DFT results

AsCrNi (Pmm2, #25) / DFT-PBE / net spin moment: 0.77 μB/atom; vs experiment: AsCrNi (P-62m): net moment 0.37 μB/atom (at 4.2 K, from magnetisation, by an Arrott plot, on a polycrystal)
Gd2LaO6Y (P3m1, #156), superlattice with 1/1 periodicity / DFT-PBE / net spin moment: 1.40 μB/atom
Cd2MnNiS4 (P3m1), 1 + 1 superlattice / DFT-PBE / net spin moment: 0.79 μB/atom
As2CrMnNi2 (Pmm2, #25), superlattice with 1/1 periodicity / DFT-PBEsol / net spin moment: 0.75 μB/atom
HfZrCr2C2N2 (P3m1), 2 + 2 superlattice / DFT-PBEsol / net spin moment: 0.42 μB/atom
MoSSeTe2V (P3m1, #156), superlattice with 1/1 periodicity / PBE+D3(BJ) / net spin moment: 0.14 μB/atom
Ag2CoCu4Ni (P4/mmm, #123), superlattice with 1/1 periodicity / RPBE (remark: not the ground state) / net spin moment: 0.20 μB/atom
ordered MnNiSe0.5S0.5Te (P3m1, #156), superlattice with 1/1 periodicity / AM05 / net spin moment: 0.81 μB/atom
FeMgO8S2 (C2/m, #12), superlattice with 1/1 periodicity / DFT-PBE / net spin moment: 0.33 μB/atom
CrIP, nanosheet, bilayer, 180° twist, P on top of Cr / rSCAN / net spin moment: 0.67 μB/atom
AlC4CrTa2Ti4 (P-3m1, #164), superlattice with 2/2 periodicity / DFT-PBEsol / net spin moment: 0.19 μB/atom
LaCeBr6 (P-6) / DFT-PBE / net spin moment: 0.12 μB/atom
Co3Ir (P6_3/mmc, #194) / DFT-r2SCAN / net spin moment: 1.62 μB/atom
CoTa2 (Fm-3m) / DFT-PBEsol / net spin moment: 0.26 μB/atom
FeNiPdPt (P4/mmm, #123), superlattice with 2/2 periodicity / DFT-PBEsol / net spin moment: 1.12 μB/atom
FePb2Se2Te (P3m1, #156) / DFT-PBEsol / net spin moment: 0.63 μB/atom